Relaxed structures from a DFT study of Co on Ti's site in TiO2 (I41/amd)

They can include metastable forms and reference structures, such as a clean host or a free molecule. Learned potentials proposed many of the starting structures, and made any amorphous part.

A periodic cell (CoO48Ti23, charge +3), relaxed in HSE06 with forces of up to 0.20 eV/Å left:
72
Lattice="0 0 9.58 -7.5551 7.5551 0 -9.4438 -1.8888 4.79" pbc="T T T"
Ti -3.828 2.845 1.154
Ti -7.556 6.352 1.278
O -5.678 2.849 1.618
O -9.432 6.659 1.629
O -3.735 2.839 3.135
O -7.572 2.756 3.188
O -11.327 6.588 3.165
O -7.56 6.558 3.209
Ti -5.661 -0.978 3.582
Ti -5.645 2.806 3.584
Ti -9.539 2.884 3.599
Ti -9.458 6.625 3.591
O -5.58 0.931 3.967
O -1.831 0.96 3.988
O -13.25 4.717 4.007
O -9.451 4.704 4.033
O -5.655 4.681 4.029
O -9.647 0.933 4.136
O -5.696 -0.96 5.553
O -13.186 2.818 5.561
O -5.751 2.78 5.57
O -9.528 2.854 5.594
O -9.452 6.628 5.568
O -7.777 0.73 5.87
Ti -5.461 0.913 5.911
Ti -1.857 0.985 5.92
O -8.395 -0.382 5.956
Co -9.6 1.163 6.004
Ti -13.229 4.708 5.995
Ti -5.689 4.657 5.989
Ti -9.476 4.816 6.033
O -11.289 0.857 6.375
O -3.753 0.946 6.356
O -15.115 4.638 6.44
O -11.343 4.741 6.418
O -7.58 4.653 6.409
O -5.858 0.906 7.786
O -1.954 0.975 7.932
O -9.37 1.08 7.864
O -13.231 4.718 7.975
O -9.434 4.818 7.988
O -5.715 4.789 7.982
Ti -7.572 4.519 8.334
Ti -3.772 0.939 8.401
Ti -11.329 0.986 8.359
Ti -15.107 4.665 8.392
Ti -11.36 4.742 8.386
Ti -7.589 0.864 8.551
O -7.598 -0.991 8.824
O -11.328 2.847 8.788
O -7.544 2.803 8.774
O -3.883 2.826 8.776
O -11.388 6.629 8.787
O -7.572 7.073 9.184
O -3.8 0.947 10.326
O -11.326 0.958 10.331
O -7.606 4.649 10.334
O -7.559 0.924 10.381
O -15.137 4.678 10.396
O -11.318 4.729 10.358
Ti -7.483 -1.073 10.813
Ti -11.374 2.845 10.764
Ti -11.302 6.603 10.775
Ti -7.594 2.768 10.888
O -5.657 -0.987 11.174
O -9.463 -0.929 11.183
O -13.255 2.785 11.192
O -9.471 2.806 11.218
O -7.554 -0.878 12.728
O -11.372 2.86 12.745
Ti -9.494 -0.802 13.038
Ti -13.265 2.844 13.165

A periodic cell (CoO48Ti23, charge +2, net moment 3 μB), relaxed in HSE06 with forces of up to 0.21 eV/Å left:
72
Lattice="0 0 9.58 -7.5551 7.5551 0 -9.4438 -1.8888 4.79" pbc="T T T"
Ti -3.777 2.841 1.151
Ti -7.553 6.423 1.285
O -5.683 2.82 1.62
O -9.429 6.684 1.614
O -3.758 2.834 3.147
O -7.569 2.74 3.205
O -7.564 6.507 3.205
O -11.323 6.607 3.163
Ti -5.645 -0.946 3.593
Ti -5.69 2.842 3.584
Ti -9.464 2.958 3.617
Ti -9.457 6.676 3.601
O -5.622 0.948 4.003
O -1.838 0.96 3.998
O -13.208 4.728 3.994
O -9.461 4.717 4.034
O -5.655 4.714 4
O -9.452 0.893 4.136
O -5.66 -0.945 5.555
O -13.263 2.847 5.562
O -9.443 2.793 5.595
O -5.657 2.84 5.561
O -9.473 6.61 5.573
O -9.444 -0.834 5.814
Ti -5.682 0.944 5.933
Co -9.453 1.004 6.046
Ti -1.925 0.986 5.972
Ti -13.215 4.725 5.983
Ti -5.647 4.706 5.981
Ti -9.454 4.755 6.04
O -11.329 0.967 6.356
O -7.566 0.952 6.355
O -3.765 0.955 6.402
O -11.34 4.719 6.415
O -7.55 4.73 6.42
O -15.131 4.787 6.403
O -9.445 1.037 7.792
O -5.682 0.929 7.936
O -1.871 1.023 7.989
O -13.228 4.715 7.961
O -9.437 4.734 7.971
O -5.666 4.727 7.962
Ti -7.5 0.932 8.316
Ti -11.398 0.991 8.331
Ti -3.769 0.951 8.377
Ti -15.1 4.716 8.385
Ti -11.347 4.729 8.389
Ti -7.539 4.652 8.357
O -7.595 -0.936 8.782
O -11.321 2.833 8.8
O -7.55 2.822 8.796
O -3.804 2.834 8.792
O -11.321 6.617 8.788
O -7.551 6.63 8.871
O -11.295 0.947 10.34
O -7.616 0.927 10.335
O -3.794 0.945 10.343
O -15.086 4.723 10.348
O -11.322 4.728 10.36
O -7.558 4.68 10.393
Ti -7.516 -0.963 10.749
Ti -7.558 2.738 10.801
Ti -11.319 2.835 10.78
Ti -11.321 6.623 10.761
O -9.442 -1.046 11.2
O -5.673 -0.939 11.19
O -13.206 2.843 11.201
O -9.444 2.857 11.23
O -7.568 -0.877 12.779
O -11.318 2.759 12.783
Ti -9.429 -1.096 13.05
Ti -13.222 2.848 13.17

A periodic cell (CoO48Ti23, charge +1, net moment 2 μB), relaxed in HSE06 with forces of up to 0.24 eV/Å left:
72
Lattice="0 0 9.58 -7.5551 7.5551 0 -9.4438 -1.8888 4.79" pbc="T T T"
Ti -3.779 2.828 1.14
Ti -7.558 6.587 1.245
O -5.671 2.838 1.602
O -9.445 6.63 1.631
O -3.752 2.826 3.131
O -7.548 2.81 3.177
O -11.324 6.577 3.176
O -7.562 6.554 3.197
Ti -5.664 -0.955 3.587
Ti -9.455 2.809 3.614
Ti -5.689 2.852 3.573
Ti -9.454 6.599 3.612
O -1.852 0.931 4.004
O -5.632 0.95 3.99
O -13.212 4.721 4.005
O -5.643 4.722 4.006
O -9.437 0.941 4.107
O -9.44 4.659 4.085
O -5.672 -0.945 5.554
O -13.235 2.835 5.557
O -5.679 2.838 5.554
O -9.448 6.601 5.587
O -9.449 -0.841 5.658
O -9.45 2.731 5.652
Ti -5.652 0.948 5.926
Co -9.438 0.938 6.034
Ti -1.882 0.955 5.981
Ti -13.219 4.72 5.986
Ti -9.438 4.74 6.034
Ti -5.667 4.72 5.986
O -11.307 0.948 6.354
O -7.589 0.956 6.355
O -3.778 0.951 6.389
O -11.332 4.71 6.414
O -7.556 4.723 6.423
O -15.114 4.752 6.415
O -9.444 0.937 7.803
O -5.693 0.938 7.92
O -1.897 0.953 7.965
O -13.221 4.711 7.968
O -5.674 4.741 7.968
O -9.437 4.754 7.987
Ti -11.395 0.948 8.357
Ti -7.493 0.945 8.359
Ti -3.758 0.932 8.366
Ti -15.106 4.728 8.385
Ti -11.341 4.718 8.388
Ti -7.55 4.737 8.402
O -7.582 -0.931 8.785
O -11.292 2.816 8.787
O -7.572 2.846 8.794
O -3.794 2.828 8.779
O -11.341 6.608 8.795
O -7.549 6.672 8.873
O -11.338 0.938 10.332
O -7.568 0.949 10.329
O -3.782 0.94 10.34
O -15.124 4.732 10.359
O -11.332 4.712 10.358
O -7.565 4.732 10.378
Ti -7.549 -0.946 10.774
Ti -11.328 2.828 10.778
Ti -7.556 2.82 10.772
Ti -11.327 6.609 10.773
O -9.445 -0.903 11.231
O -5.668 -0.929 11.19
O -13.222 2.833 11.192
O -9.444 2.807 11.23
O -7.554 -0.933 12.756
O -11.332 2.804 12.757
Ti -9.432 -0.921 13.186
Ti -13.225 2.846 13.165

A periodic cell (CoO48Ti23, charge -1), relaxed in HSE06:
72
Lattice="0 0 9.58 -7.5551 7.5551 0 -9.4438 -1.8888 4.79" pbc="T T T"
Ti -3.715 2.823 1.179
Ti -7.564 6.676 1.214
O -5.674 2.835 1.615
O -9.455 6.608 1.624
O -3.754 2.833 3.146
O -7.549 2.823 3.184
O -11.334 6.592 3.177
O -7.56 6.595 3.187
Ti -5.673 -0.943 3.591
Ti -9.439 2.802 3.646
Ti -5.659 2.841 3.568
Ti -9.451 6.604 3.618
O -5.646 0.949 3.998
O -1.886 0.939 4.001
O -13.218 4.721 4.005
O -9.443 4.698 4.037
O -5.651 4.723 4.006
O -9.443 0.943 4.085
O -9.449 -0.945 5.631
O -5.67 -0.949 5.56
O -13.226 2.838 5.559
O -9.444 2.832 5.632
O -5.663 2.844 5.561
O -9.441 6.617 5.568
Co -9.445 0.944 5.99
Ti -1.898 0.933 5.988
Ti -5.73 0.953 5.971
Ti -13.22 4.721 5.986
Ti -9.434 4.655 6.004
Ti -5.668 4.72 5.987
O -11.333 0.941 6.346
O -7.554 0.951 6.346
O -3.771 0.951 6.407
O -15.105 4.721 6.417
O -11.337 4.731 6.415
O -7.545 4.737 6.415
O -9.443 0.943 7.894
O -5.689 0.936 7.938
O -1.894 0.943 7.974
O -13.22 4.716 7.969
O -9.438 4.726 7.978
O -5.663 4.727 7.966
Ti -11.301 0.941 8.33
Ti -7.585 0.946 8.33
Ti -3.784 0.936 8.359
Ti -15.111 4.729 8.385
Ti -11.334 4.714 8.385
Ti -7.55 4.728 8.407
O -7.563 -0.944 8.793
O -11.315 2.831 8.793
O -7.549 2.838 8.791
O -3.784 2.828 8.787
O -11.337 6.608 8.796
O -7.547 6.633 8.827
O -11.318 0.944 10.333
O -7.58 0.945 10.331
O -3.793 0.934 10.351
O -15.118 4.729 10.358
O -11.335 4.716 10.357
O -7.567 4.716 10.359
Ti -7.574 -0.925 10.778
Ti -11.312 2.81 10.778
Ti -7.545 2.843 10.775
Ti -11.329 6.611 10.777
O -9.445 -0.92 11.225
O -5.673 -0.936 11.199
O -13.216 2.835 11.197
O -9.444 2.818 11.225
O -7.556 -0.934 12.762
O -11.33 2.815 12.761
Ti -9.447 -0.914 13.225
Ti -13.214 2.833 13.168

A periodic cell (CoO48Ti23, charge -2, net moment 3 μB), relaxed in HSE06 with forces of up to 0.18 eV/Å left:
72
Lattice="0 0 9.58 -7.5551 7.5551 0 -9.4438 -1.8888 4.79" pbc="T T T"
Ti -3.752 2.832 1.222
Ti -7.556 6.644 1.165
O -5.687 2.836 1.632
O -9.448 6.611 1.606
O -7.568 2.845 3.176
O -3.818 2.834 3.211
O -11.337 6.621 3.173
O -7.552 6.634 3.171
Ti -5.668 -0.937 3.592
Ti -9.441 2.791 3.609
Ti -5.667 2.829 3.592
Ti -9.438 6.611 3.596
O -9.459 0.94 3.857
O -5.69 0.941 4.016
O -1.912 0.957 4.01
O -13.218 4.722 4.011
O -5.68 4.727 4.012
O -9.448 4.759 3.974
O -9.423 -1.025 5.524
O -9.418 2.911 5.524
O -5.661 -0.951 5.568
O -13.241 2.842 5.567
O -5.662 2.843 5.576
O -9.444 6.628 5.552
Co -9.453 0.94 5.999
Ti -5.698 0.95 6.015
Ti -1.896 0.937 5.989
Ti -13.22 4.722 5.989
Ti -9.437 4.683 5.953
Ti -5.667 4.724 5.988
O -3.76 0.949 6.422
O -15.103 4.713 6.409
O -11.337 4.729 6.406
O -7.547 4.742 6.398
O -11.423 0.966 6.453
O -7.469 0.962 6.454
O -5.629 0.934 8.002
O -1.877 0.915 7.966
O -13.218 4.718 7.967
O -9.444 4.687 7.958
O -5.66 4.697 7.964
O -9.449 0.929 8.105
Ti -11.301 0.941 8.371
Ti -7.592 0.945 8.365
Ti -3.778 0.945 8.381
Ti -15.115 4.725 8.382
Ti -11.325 4.716 8.382
Ti -7.559 4.718 8.383
O -7.532 -0.953 8.802
O -11.345 2.84 8.806
O -7.536 2.818 8.799
O -3.745 2.835 8.806
O -11.309 6.604 8.802
O -7.546 6.569 8.767
O -7.56 4.702 10.342
O -7.548 0.937 10.384
O -3.789 0.939 10.366
O -11.348 0.952 10.386
O -15.106 4.721 10.355
O -11.342 4.726 10.357
Ti -7.565 -0.93 10.777
Ti -11.321 2.821 10.781
Ti -7.551 2.838 10.777
Ti -11.33 6.611 10.778
O -9.437 -0.953 11.171
O -5.662 -0.945 11.197
O -13.225 2.846 11.199
O -9.452 2.847 11.173
O -7.547 -0.965 12.75
O -11.341 2.848 12.754
Ti -9.446 -0.912 13.184
Ti -13.22 2.827 13.174

A periodic cell (CoO48Ti23, charge -3), relaxed in HSE06 with forces of up to 0.12 eV/Å left:
72
Lattice="0 0 9.58 -7.5551 7.5551 0 -9.4438 -1.8888 4.79" pbc="T T T"
Ti -7.554 6.655 1.136
Ti -3.688 2.807 1.269
O -5.657 2.829 1.635
O -9.434 6.648 1.597
O -3.809 2.848 3.205
O -7.555 2.867 3.17
O -11.325 6.637 3.173
O -7.538 6.625 3.165
Ti -5.658 -0.945 3.586
O -9.437 0.943 3.622
Ti -9.434 2.745 3.649
Ti -5.678 2.807 3.586
Ti -9.422 6.595 3.6
O -5.695 0.931 4.015
O -1.855 0.969 4.016
O -13.205 4.713 4.019
O -5.659 4.715 4.013
O -9.422 4.782 3.958
O -9.427 -0.981 5.434
O -9.455 2.906 5.482
O -9.475 6.628 5.548
O -5.652 -0.957 5.569
O -13.181 2.819 5.593
O -5.721 2.818 5.592
Ti -9.437 4.655 5.939
Ti -1.911 0.937 5.987
Ti -13.217 4.712 5.989
Ti -5.651 4.711 5.997
Ti -5.764 0.92 6.05
O -3.785 0.942 6.404
O -15.105 4.717 6.388
O -11.333 4.731 6.41
O -7.551 4.741 6.402
O -11.321 0.792 6.479
O -7.566 0.791 6.475
Co -9.439 0.488 6.587
O -1.888 0.91 7.946
O -5.631 0.969 7.983
O -9.448 4.645 7.973
O -5.647 4.721 7.963
O -13.233 4.753 7.954
O -9.442 1.281 8.33
Ti -11.27 0.928 8.379
Ti -7.62 0.93 8.383
Ti -3.775 0.951 8.365
Ti -15.12 4.705 8.386
Ti -11.321 4.699 8.385
Ti -7.56 4.714 8.381
O -7.568 -0.949 8.807
O -7.421 2.847 8.824
O -3.726 2.836 8.807
O -11.457 2.873 8.82
O -11.319 6.616 8.798
O -7.559 6.556 8.769
O -15.08 4.703 10.345
O -7.525 0.929 10.412
O -3.799 0.945 10.36
O -11.355 0.952 10.415
O -11.328 4.745 10.366
O -7.55 4.724 10.366
Ti -7.578 -0.924 10.778
Ti -11.278 2.82 10.78
Ti -7.536 2.856 10.769
Ti -11.323 6.615 10.771
O -9.432 -1.004 11.126
O -9.439 2.876 11.114
O -5.647 -0.955 11.198
O -13.225 2.822 11.209
O -7.534 -0.992 12.74
O -11.328 2.873 12.746
Ti -9.44 -0.853 13.151
Ti -13.203 2.806 13.171

A periodic cell (CoO48Ti23, charge -3, net moment 2 μB), relaxed in HSE06 with forces of up to 0.13 eV/Å left:
72
Lattice="0 0 9.58 -7.5551 7.5551 0 -9.4438 -1.8888 4.79" pbc="T T T"
Ti -3.743 2.829 1.237
Ti -7.562 6.636 1.173
O -5.681 2.829 1.63
O -9.446 6.587 1.617
O -7.563 2.85 3.18
O -3.822 2.831 3.217
O -11.331 6.614 3.181
O -7.549 6.635 3.176
Ti -5.662 -0.952 3.595
Ti -9.433 2.763 3.617
Ti -5.642 2.828 3.595
Ti -9.426 6.592 3.601
O -9.418 0.933 3.858
O -5.685 0.93 4.02
O -1.913 0.942 4.019
O -13.21 4.718 4.016
O -5.678 4.717 4.016
O -9.438 4.755 3.982
O -9.473 -1.021 5.535
O -9.474 2.903 5.529
O -5.657 -0.956 5.578
O -13.24 2.84 5.579
O -5.653 2.827 5.582
O -9.444 6.614 5.566
Co -9.427 0.93 6.003
Ti -1.9 0.943 5.991
Ti -5.689 0.952 6.011
Ti -13.219 4.718 5.987
Ti -9.443 4.692 5.968
Ti -5.665 4.728 5.996
O -3.765 0.933 6.429
O -15.109 4.719 6.407
O -11.344 4.734 6.411
O -7.55 4.72 6.398
O -7.473 0.95 6.461
O -11.411 0.964 6.462
O -1.869 0.919 7.97
O -5.634 0.952 8.014
O -13.232 4.71 7.968
O -9.445 4.707 7.964
O -5.655 4.707 7.967
O -9.434 0.914 8.126
Ti -11.24 0.935 8.38
Ti -7.534 0.938 8.387
Ti -3.764 0.929 8.397
Ti -15.094 4.724 8.387
Ti -11.31 4.704 8.39
Ti -7.554 4.7 8.381
O -7.514 -0.961 8.809
O -11.337 2.827 8.809
O -7.542 2.814 8.803
O -3.749 2.836 8.813
O -11.323 6.605 8.809
O -7.549 6.578 8.779
O -11.332 0.938 10.396
O -7.536 0.93 10.394
O -3.78 0.937 10.382
O -15.093 4.708 10.362
O -11.341 4.717 10.367
O -7.553 4.701 10.354
Ti -7.58 -0.931 10.792
Ti -11.321 2.818 10.788
Ti -7.558 2.842 10.791
Ti -11.34 6.602 10.785
O -9.429 -0.981 11.169
O -5.651 -0.962 11.205
O -13.219 2.823 11.198
O -9.442 2.836 11.172
O -7.536 -0.986 12.757
O -11.331 2.84 12.755
Ti -9.448 -0.938 13.189
Ti -13.216 2.804 13.175

A periodic cell (CoO48Ti23, charge -3, net moment 2 μB), relaxed in HSE06 with forces of up to 0.20 eV/Å left:
72
Lattice="0 0 9.58 -7.5551 7.5551 0 -9.4438 -1.8888 4.79" pbc="T T T"
Ti -3.759 2.832 1.227
Ti -7.565 6.648 1.167
O -5.678 2.828 1.632
O -9.442 6.609 1.605
O -7.56 2.844 3.174
O -3.814 2.836 3.213
O -11.329 6.622 3.174
O -7.548 6.636 3.17
Ti -5.666 -0.951 3.591
Ti -9.443 2.781 3.598
Ti -5.663 2.82 3.587
Ti -9.435 6.603 3.596
O -9.459 0.95 3.862
O -5.685 0.94 4.017
O -1.903 0.955 4.011
O -13.222 4.726 4.01
O -5.677 4.722 4.011
O -9.442 4.761 3.972
O -9.416 -1.022 5.528
O -9.432 2.922 5.523
O -5.659 -0.953 5.57
O -13.228 2.841 5.571
O -5.676 2.835 5.58
O -9.448 6.628 5.552
Co -9.455 0.956 5.985
Ti -5.702 0.953 6.019
Ti -1.895 0.955 5.991
Ti -13.226 4.726 5.989
Ti -9.442 4.703 5.96
Ti -5.671 4.731 5.989
O -7.481 0.917 6.45
O -3.769 0.946 6.423
O -15.1 4.708 6.406
O -11.343 4.731 6.405
O -7.556 4.74 6.398
O -11.418 0.927 6.453
O -5.643 0.949 8.001
O -1.881 0.934 7.972
O -13.226 4.725 7.966
O -9.454 4.703 7.961
O -5.666 4.712 7.965
O -9.45 0.961 8.113
Ti -11.281 0.939 8.372
Ti -7.566 0.941 8.367
Ti -3.762 0.938 8.378
Ti -15.108 4.719 8.383
Ti -11.312 4.713 8.382
Ti -7.545 4.711 8.384
O -7.54 -0.957 8.802
O -11.357 2.841 8.802
O -7.542 2.82 8.793
O -3.759 2.836 8.806
O -11.324 6.606 8.801
O -7.559 6.582 8.765
O -7.551 4.707 10.342
O -11.341 0.947 10.389
O -7.539 0.938 10.384
O -3.788 0.94 10.368
O -15.101 4.714 10.357
O -11.332 4.726 10.358
Ti -7.573 -0.924 10.78
Ti -11.334 2.833 10.78
Ti -7.567 2.842 10.778
Ti -11.342 6.617 10.779
O -9.44 -0.96 11.171
O -5.656 -0.959 11.197
O -13.228 2.835 11.195
O -9.443 2.84 11.165
O -7.541 -0.959 12.754
O -11.339 2.854 12.751
Ti -9.439 -0.931 13.185
Ti -13.215 2.814 13.171

A periodic cell (CoO48Ti23, charge -1, net moment 2 μB), relaxed in HSE06 with forces of up to 0.12 eV/Å left:
72
Lattice="0 0 9.58 -7.5551 7.5551 0 -9.4438 -1.8888 4.79" pbc="T T T"
Ti -3.758 2.829 1.192
Ti -7.558 6.631 1.203
O -5.694 2.83 1.627
O -9.453 6.606 1.616
O -7.567 2.818 3.189
O -3.789 2.837 3.176
O -11.334 6.608 3.174
O -7.557 6.604 3.181
Ti -5.669 -0.939 3.593
Ti -9.447 2.833 3.643
Ti -5.678 2.837 3.584
Ti -9.446 6.621 3.603
O -5.658 0.948 4.006
O -1.89 0.955 3.997
O -13.217 4.722 4.006
O -9.45 4.729 4.007
O -5.666 4.723 4.01
O -9.462 0.938 4.104
O -9.431 -1.007 5.587
O -5.665 -0.948 5.563
O -13.242 2.841 5.561
O -5.656 2.847 5.568
O -9.423 2.893 5.584
O -9.437 6.635 5.557
Co -9.45 0.936 5.986
Ti -1.887 0.945 5.989
Ti -5.692 0.954 5.985
Ti -13.22 4.722 5.987
Ti -9.434 4.694 5.99
Ti -5.662 4.726 5.989
O -11.395 0.969 6.389
O -7.496 0.975 6.391
O -3.755 0.96 6.417
O -15.104 4.71 6.415
O -11.337 4.736 6.411
O -7.543 4.745 6.408
O -9.447 0.915 7.871
O -5.656 0.929 7.968
O -1.877 0.937 7.979
O -13.218 4.715 7.969
O -9.438 4.716 7.969
O -5.663 4.709 7.964
Ti -11.337 0.947 8.334
Ti -7.555 0.939 8.33
Ti -3.768 0.941 8.373
Ti -15.112 4.725 8.382
Ti -11.329 4.718 8.382
Ti -7.553 4.709 8.391
O -7.556 -0.947 8.79
O -11.314 2.832 8.792
O -7.556 2.819 8.786
O -3.775 2.829 8.795
O -11.322 6.607 8.802
O -7.54 6.598 8.799
O -11.32 0.95 10.342
O -7.581 0.94 10.338
O -7.572 4.696 10.348
O -3.791 0.936 10.359
O -15.114 4.731 10.357
O -11.336 4.716 10.357
Ti -7.57 -0.928 10.777
Ti -11.315 2.815 10.779
Ti -7.56 2.829 10.777
Ti -11.334 6.607 10.778
O -9.44 -0.921 11.215
O -5.674 -0.936 11.198
O -13.215 2.84 11.198
O -9.45 2.818 11.215
O -7.554 -0.936 12.763
O -11.333 2.818 12.764
Ti -9.441 -0.951 13.219
Ti -13.219 2.832 13.172

A periodic cell (CoO48Ti23, charge -1, net moment 4 μB), relaxed in HSE06 with forces of up to 0.20 eV/Å left:
72
Lattice="0 0 9.58 -7.5551 7.5551 0 -9.4438 -1.8888 4.79" pbc="T T T"
Ti -3.749 2.827 1.203
Ti -7.558 6.639 1.19
O -5.68 2.838 1.627
O -9.452 6.603 1.615
O -7.56 2.83 3.178
O -3.788 2.834 3.189
O -11.336 6.612 3.174
O -7.556 6.61 3.174
Ti -5.669 -0.94 3.593
Ti -9.445 2.829 3.617
Ti -5.673 2.834 3.588
Ti -9.443 6.618 3.598
O -9.44 0.944 4.034
O -5.664 0.945 4.012
O -1.89 0.95 4.005
O -13.216 4.721 4.007
O -9.445 4.732 3.995
O -5.668 4.725 4.01
O -9.449 -1.004 5.558
O -5.66 -0.95 5.565
O -13.237 2.838 5.564
O -5.661 2.841 5.571
O -9.446 2.891 5.56
O -9.448 6.624 5.558
Co -9.446 0.946 5.987
Ti -5.695 0.947 5.994
Ti -1.891 0.94 5.987
Ti -13.22 4.72 5.986
Ti -9.438 4.692 5.982
Ti -5.665 4.721 5.987
O -11.391 0.949 6.418
O -7.497 0.947 6.418
O -3.763 0.952 6.418
O -15.105 4.715 6.412
O -11.338 4.738 6.411
O -7.548 4.744 6.405
O -9.444 0.938 7.941
O -5.655 0.933 7.979
O -1.882 0.935 7.969
O -13.22 4.715 7.967
O -9.442 4.71 7.963
O -5.662 4.705 7.964
Ti -11.328 0.946 8.359
Ti -7.561 0.943 8.358
Ti -3.772 0.943 8.378
Ti -15.114 4.726 8.383
Ti -11.331 4.719 8.383
Ti -7.557 4.715 8.388
O -7.549 -0.948 8.798
O -11.325 2.835 8.799
O -7.544 2.827 8.795
O -3.767 2.831 8.803
O -11.318 6.606 8.799
O -7.542 6.6 8.785
O -7.564 4.707 10.348
O -11.335 0.948 10.358
O -7.564 0.941 10.357
O -3.797 0.936 10.361
O -15.111 4.724 10.358
O -11.344 4.72 10.358
Ti -7.565 -0.933 10.777
Ti -11.32 2.82 10.778
Ti -7.551 2.835 10.777
Ti -11.332 6.608 10.777
O -9.441 -0.937 11.198
O -5.669 -0.943 11.198
O -13.22 2.843 11.198
O -9.448 2.837 11.198
O -7.551 -0.948 12.755
O -11.335 2.824 12.755
Ti -9.442 -0.939 13.197
Ti -13.22 2.83 13.173

A periodic cell (CoO48Ti23, charge +1, net moment 4 μB), relaxed in HSE06 with forces of up to 0.18 eV/Å left:
72
Lattice="0 0 9.58 -7.5551 7.5551 0 -9.4438 -1.8888 4.79" pbc="T T T"
Ti -3.785 2.831 1.153
Ti -7.556 6.579 1.238
O -5.695 2.841 1.628
O -9.445 6.617 1.621
O -7.586 2.809 3.19
O -3.826 2.834 3.201
O -11.324 6.615 3.177
O -7.561 6.584 3.18
Ti -5.657 -0.953 3.592
Ti -5.743 2.847 3.6
Ti -9.478 2.909 3.613
Ti -9.451 6.646 3.596
O -5.668 0.946 4.011
O -1.834 0.959 3.996
O -13.214 4.721 4.001
O -9.454 4.711 4.037
O -5.686 4.731 4.009
O -9.44 0.943 4.104
O -5.642 -0.952 5.559
O -9.444 -0.897 5.597
O -13.258 2.842 5.559
O -9.449 2.789 5.596
O -5.664 2.847 5.566
O -9.442 6.616 5.57
Co -9.443 0.942 5.867
Ti -5.657 0.942 5.943
Ti -1.879 0.971 5.989
Ti -13.219 4.719 5.985
Ti -9.44 4.748 6.027
Ti -5.659 4.725 5.984
O -7.487 0.947 6.418
O -3.751 0.947 6.417
O -11.403 0.951 6.417
O -15.113 4.745 6.41
O -11.332 4.71 6.41
O -7.556 4.728 6.412
O -9.445 0.938 7.83
O -5.617 0.93 7.992
O -1.857 0.953 7.98
O -13.221 4.716 7.971
O -9.437 4.734 7.97
O -5.673 4.708 7.969
Ti -7.39 0.93 8.348
Ti -11.499 0.961 8.349
Ti -3.703 0.933 8.389
Ti -15.108 4.724 8.385
Ti -11.338 4.722 8.386
Ti -7.551 4.689 8.386
O -7.602 -0.924 8.779
O -11.277 2.811 8.78
O -7.595 2.818 8.785
O -3.765 2.829 8.801
O -11.301 6.6 8.799
O -7.538 6.62 8.827
O -11.362 0.944 10.353
O -7.537 0.946 10.352
O -3.791 0.932 10.354
O -15.111 4.739 10.352
O -11.343 4.707 10.35
O -7.566 4.718 10.361
Ti -7.556 -0.936 10.777
Ti -11.325 2.818 10.777
Ti -7.562 2.801 10.779
Ti -11.335 6.603 10.773
O -9.435 -0.918 11.215
O -5.665 -0.949 11.194
O -9.454 2.82 11.212
O -13.225 2.851 11.196
O -7.55 -0.935 12.762
O -11.335 2.808 12.761
Ti -9.411 -1.019 13.191
Ti -13.233 2.844 13.171

A periodic cell (CoO48Ti23, charge +3, net moment 4 μB), relaxed in HSE06:
72
Lattice="0 0 9.58 -7.5551 7.5551 0 -9.4438 -1.8888 4.79" pbc="T T T"
Ti -3.771 2.841 1.143
Ti -7.546 6.615 1.251
O -5.679 2.858 1.622
O -9.455 6.604 1.624
O -7.581 2.732 3.193
O -3.778 2.853 3.17
O -11.321 6.592 3.179
O -7.563 6.57 3.174
Ti -9.488 2.982 3.49
Ti -5.662 -0.966 3.589
Ti -5.721 2.824 3.586
Ti -9.458 6.673 3.569
O -5.553 0.941 3.984
O -1.818 0.966 3.985
O -13.22 4.718 4.003
O -5.684 4.702 4.017
O -9.445 4.697 4.085
O -9.483 1.004 4.174
O -9.45 -0.941 5.587
O -5.698 -0.941 5.573
O -13.237 2.836 5.556
O -5.731 2.808 5.569
O -9.433 6.666 5.59
O -9.472 2.749 5.814
Ti -5.477 0.928 5.9
Co -9.458 0.93 5.989
Ti -1.795 1.04 5.988
Ti -13.234 4.706 5.988
Ti -5.685 4.696 5.987
O -7.639 0.919 6.148
Ti -9.455 4.917 6.077
O -11.329 0.943 6.383
O -3.727 0.961 6.387
O -15.108 4.717 6.419
O -11.329 4.698 6.4
O -7.581 4.66 6.407
O -9.382 0.899 7.793
O -5.694 0.932 7.894
O -1.869 1.002 7.992
O -13.224 4.71 7.972
O -5.685 4.702 7.963
O -9.447 4.824 7.992
Ti -11.459 0.97 8.324
Ti -3.72 0.934 8.407
Ti -15.106 4.687 8.384
Ti -11.355 4.731 8.387
Ti -7.563 4.664 8.392
Ti -7.41 0.897 8.489
O -7.612 -0.949 8.785
O -11.256 2.822 8.776
O -7.639 2.804 8.783
O -3.805 2.827 8.799
O -11.34 6.619 8.795
O -7.529 6.604 8.804
O -7.489 0.938 10.346
O -3.803 0.936 10.349
O -11.312 0.964 10.334
O -11.371 4.713 10.348
O -15.132 4.715 10.37
O -7.544 4.71 10.355
Ti -7.544 -0.993 10.805
Ti -11.371 2.842 10.75
Ti -7.529 2.854 10.778
Ti -11.339 6.602 10.778
O -5.678 -0.972 11.207
O -9.427 -0.913 11.222
O -13.23 2.818 11.188
O -9.451 2.91 11.21
O -7.564 -0.883 12.782
O -11.331 2.771 12.77
Ti -9.423 -1.076 13.232
Ti -13.257 2.841 13.167
